Simulation summary

HSE06 hybrid DFT predicts that hexagonal Zn4Al3 (space group P6_3/m) has a density of states within about 0.4 eV of the Fermi level of 0.301 states/eV per atom.
r2SCAN+SOC gives a neutral Ga vacancy in NbPt6Ga (space group P4/mmm) (32-atom cell) a density of states within about 0.4 eV of the Fermi level of 0.471 states/eV per atom.
GGA-PBEsol gives Nb substituting for Ru in Ru2Al3 (space group I4/mmm) (1 in 10) a density of states within about 0.4 eV of the Fermi level of 0.311 states/eV per atom.
optB88-vdW predicts that a neutral S vacancy in LaYS2 (space group R-3m) (28-atom cell) has a density of states within about 0.4 eV of the Fermi level of 0.545 states/eV per atom.
GGA-PBEsol predicts that As_{P} (next to 3 Ru and 6 Zr) in trigonal zirconium ruthenium phosphide (space group P31m) (1 out of 9) (remark: doubtful: the average over energy may be far from the value at the Fermi level itself, and can even change the other way) has a density of states within about 0.4 eV of the Fermi level of 0.517 states/eV per atom.
GGA-PBEsol predicts that P substituting for O (site 3 of 8) in NbTi3O8 (space group Cm) (1 in 24) has a density of states within about 0.4 eV of the Fermi level of 0.399 states/eV per atom.
HSE06 hybrid DFT gives trigonal HfZrCN (space group P3m1) a density of states within about 0.4 eV of the Fermi level of 0.200 states/eV per atom.
OFR2 gives Bi substituting for Al in NiAs-type AlAs (space group P63/mmc) (1 in 18) (remark: doubtful) a density of states within about 0.4 eV of the Fermi level of 0.220 states/eV per atom.
r2SCAN meta-GGA predicts that v_{Sn} (q = 0) (site 2 of 6) in orthorhombic Sn3Ge3Si (space group Imm2) (supercell size: 28 atoms) has a density of states within about 0.4 eV of the Fermi level of 0.186 states/eV per atom.
GGA-PBEsol predicts that tetragonal TbCoC (space group P4_2/mmc) has a density of states within about 0.4 eV of the Fermi level of 2.746 states/eV per atom, a spin polarisation near the Fermi level of -84.09 % and a largest spin moment on one atom of 5.958 μB.
rVV10 predicts that HfMo3Se2Te6 (space group P3m1) has a density of states within about 0.4 eV of the Fermi level of 0.298 states/eV per atom.
GGA-PBEsol gives Si_{Ga} in trigonal Pt2Ga2Al (space group P-3m1) (1 out of 18) a density of states within about 0.4 eV of the Fermi level of 0.200 states/eV per atom.
GGA-PBEsol predicts that Sc4InGaN2 (space group P-6m2) has a density of states within about 0.4 eV of the Fermi level of 0.529 states/eV per atom.
r2SCAN meta-GGA predicts that Ag_{Ir} (next to 12 Ir) in cubic MoIr7 (space group Fm-3m) (1 out of 28) has a density of states within about 0.4 eV of the Fermi level of 0.782 states/eV per atom.
OFR2 gives V substituting for Ru in hcp Ru (space group P63/mmc) (2.78% V) a density of states within about 0.4 eV of the Fermi level of 0.829 states/eV per atom.
HSE12s gives triclinic NbMo3Se6Te2 (space group P1) a density of states within about 0.4 eV of the Fermi level of 0.252 states/eV per atom.
HSE12s predicts that tetragonal Y2MnPt3Al4 (space group P-4m2) has a density of states within about 0.4 eV of the Fermi level of 0.494 states/eV per atom, a spin polarisation near the Fermi level of -1.65 % and a largest spin moment on one atom of 4.352 μB.
GGA-PBEsol gives v_{C} (q = 0) (next to 6 Ta) in monoclinic Ta2NbCN2 (space group Cm) (supercell size: 36 atoms) a density of states within about 0.4 eV of the Fermi level of 0.369 states/eV per atom.
GGA-PBEsol gives cubic Fe3Ga (space group Pm-3n) a density of states within about 0.4 eV of the Fermi level of 0.734 states/eV per atom, a spin polarisation near the Fermi level of -5.25 % and a largest spin moment on one atom of 2.223 μB. When Fe3Ga (Fm-3m) is measured, the ordered moment is 2.5 μB (for Fe).
HSE12s predicts that trigonal Ca3Pd2Ga3Ge (space group P31m) has a density of states within about 0.4 eV of the Fermi level of 0.315 states/eV per atom.
r2SCAN meta-GGA gives Ni_{Fe} in tetragonal Nb2FeB2 (space group P4/mbm) (1 out of 6) a density of states within about 0.4 eV of the Fermi level of 0.392 states/eV per atom, a spin polarisation near the Fermi level of 6.65 %, a net spin moment of the cell of 10.51 μB and a largest spin moment on one atom of 2.320 μB.
OFR2 predicts that cubic ZrCuGa (space group F-43m) has a density of states within about 0.4 eV of the Fermi level of 0.211 states/eV per atom.
GGA-PBEsol predicts that Va_{S} (q = 0) (next to 1 Mo and 2 V) in a sheet of MoVS4 (supercell size: 36 atoms) has a density of states within about 0.4 eV of the Fermi level of 0.430 states/eV per atom.
r2SCAN meta-GGA predicts that orthorhombic Cr2Pd2Ag3Au (space group Fmmm) has a density of states within about 0.4 eV of the Fermi level of 0.494 states/eV per atom, a spin polarisation near the Fermi level of 63.80 %, a shear modulus (Hill average) of 46.11 GPa, a Young's modulus (Hill average) of 123.2 GPa, a largest spin moment on one atom of 3.953 μB and an energy of mixing from CrPdAu2 and CrPdAg2 in the P4/mmm structure of -12.20 meV/atom.
GGA-PBEsol gives Pt_{Mn} (3-fold site) in cubic Mn23C6 (space group Fm-3m) (1 out of 23) (remark: doubtful) a density of states within about 0.4 eV of the Fermi level of 1.064 states/eV per atom, a spin polarisation near the Fermi level of 4.86 %, a net spin moment of the cell of 9.594 μB and a largest spin moment on one atom of 2.020 μB.
PBEsol+SOC gives tetragonal PdNiGe (space group P4/nmm) a density of states within about 0.4 eV of the Fermi level of 0.224 states/eV per atom.
optB88-vdW predicts that MnFe4PdNi4 (space group P4mm) has a density of states within about 0.4 eV of the Fermi level of 0.983 states/eV per atom, a spin polarisation near the Fermi level of -23.23 % and a largest spin moment on one atom of 2.995 μB.
MS-PBEl predicts that cubic Mo12Rh3Pb (space group Fm-3) has a density of states within about 0.4 eV of the Fermi level of 0.921 states/eV per atom.
SG4 gives monoclinic Ag2Se2S (space group C2/m) a density of states within about 0.4 eV of the Fermi level of 0.377 states/eV per atom.
r2SCAN meta-GGA predicts that RbUCuS3 (space group Cmcm) has a density of states within about 0.4 eV of the Fermi level of 0.325 states/eV per atom, a spin polarisation near the Fermi level of 99.99 % and a largest spin moment on one atom of 1.936 μB.
HSE06 hybrid DFT gives Al_{B} in rhombohedral SrInB2O6 (space group R-3) (1 out of 8) a density of states within about 0.4 eV of the Fermi level of 0.310 states/eV per atom.
HSE06 hybrid DFT predicts that Co substituting for Cu (next to 2 Al, 6 Cu, 2 Nb and 2 Ta) in TaNbCu3Al3 (space group P4mm) (1 in 12) has a density of states within about 0.4 eV of the Fermi level of 0.421 states/eV per atom.